DFT results

Formula; Symmetry; Case; experimental value; Functional; Remark; Result
zirconium palladium aluminum silicide Zr3PdAl3Si2; P-62m, No. 189; -; -; LDA; -; density of states within about 0.2 eV of the Fermi level 0.675 states/eV per atom
gold copper scandium telluride AuCuSc2Te4; I-42m, No. 121; on the lattice of AuCuIn2Te4; -; v2-sregTM; -; computed smallest direct gap 0.832 eV
Sr-Au compound SrAu5; P6/mmm, No. 191; -; -; HSE12; -; computed band gap 0.00 eV
lutetium indium sulfide Lu2InS; R-3m, No. 166; -; -; SOGGA; -; energy of formation -1.19 eV per atom
beryllium ruthenium hydride Be2RuH6; Fm-3m, No. 225; -; -; r2SCAN+D3(BJ); -; "lowest optical phonon at the zone centre (negative if imaginary) -757.8 cm⁻¹; mean electronic relative permittivity 6.956; long-wavelength refractive index (mean over directions) 2.637; birefringence (extraordinary less ordinary index) 0.000"
Ir-Al compound IrAl; Pm, No. 6; -; -; rMS-RPBEl; -; volume 14.3 Å³ per atom
Ca-Au-Bi compound Ca2AuBi; Fm-3m, No. 225; -2.25% biaxial strain in the (001) plane, other dimensions held; -; r2SCAN; -; lowest optical phonon at the zone centre (negative if imaginary) 39.22 cm⁻¹
palladium sulfide Pd3S; Cmcm, No. 63; -; -; vdW-DF-cx; doubtful: it includes the strain energy of another functional's geometry; energy of formation -0.26 eV per atom
GeSnS3Te; P3m1, No. 156; -1% biaxial strain in the (0001) plane; -; rVV10; -; volume 23.8 Å³ per atom
GaAlB2As2P2; Pm, No. 6; -; -; HSE06; -; volume 17.0 Å³ per atom
Cd2Mg2STe3; Pmm2; -; -; PET-OMAD-S (machine-learned potential); -; "lowest optical phonon at the zone centre (negative if imaginary) 31.41 cm⁻¹; mean lattice thermal conductivity at 300 K 3.662 W/(m K); mean lattice thermal conductivity at 300 K with a single isotope of each element 3.729 W/(m K)"
Li2Ga2S2TeSe; C2, No. 5; -; -; PET-OMAD-S+D3(BJ) (machine-learned potential); -; volume 21.5 Å³ per atom
VGe2; I4/mmm; -; -; PBEsol; without LO-TO splitting; top optical phonon 245 cm⁻¹
La2Y2O4TeSe; Amm2, No. 38; +1% biaxial strain in the (001) plane; -; r2SCAN; -; volume 20.3 Å³ per atom
indium gallium sulfide InGaS2; I4/mcm, No. 140; -; -; r2SCAN; -; "density of states within about 0.2 eV of the Fermi level 0.046 states/eV per atom; shear modulus (Hill average) 26.78 GPa; Young's modulus (Hill average) 65.49 GPa; elastic constant C11 71.59 GPa; elastic constant C12 24.56 GPa; elastic constant C13 12.04 GPa"
chalcopyrite zinc germanium diphosphide; I-42d, No. 122; +3.38% shear strain between [100] and [001]; unstrained ZnGeP2 (I-42d): highest zone-centre phonon 399 cm⁻¹ (optical phonon spectroscopy); r2SCAN; without LO-TO splitting; top optical phonon 396 cm⁻¹
Cu-In compound CuIn; P63/mmc, No. 194; -3% uniaxial strain along [1-100]; -; PBEsol; -; computed band gap 0.00 eV
titanium niobium gallium carbide TiNbGaC; P-6m2, No. 187; -; -; HSE06; -; density of states within about 0.2 eV of the Fermi level 0.243 states/eV per atom
VWGe2Si2; C2/m, No. 12; -; -; PET-MAD-S 1.6 (machine-learned potential); -; lowest optical phonon at the zone centre (negative if imaginary) 165.9 cm⁻¹
ZnCdH2O2F2; Pm, No. 6; -; -; LC-ωPBE; -; computed band gap 9.73 eV
manganese iron zinc nitride MnFe2ZnN; P4/mmm, No. 123; -; -; N12; -; volume 10.2 Å³ per atom
silver indium bismuth sulfide AgIn2BiS2; I-4m2, No. 119; -; -; PET-MAD-S 1.6 (machine-learned potential); -; "shear modulus (Hill average) 12.49 GPa; Young's modulus (Hill average) 34.41 GPa; elastic constant C11 74.09 GPa; elastic constant C12 33.01 GPa; elastic constant C13 40.03 GPa; elastic constant C33 52.24 GPa"
scandium manganese niobium oxide Sc2MnNbO7; Cm, No. 8; -; -; r2SCAN; without LO-TO splitting; top optical phonon 914 cm⁻¹
MnSbO2I; P21/m; on the lattice of CdSbO2I; -; HSE06; -; computed band gap 2.95 eV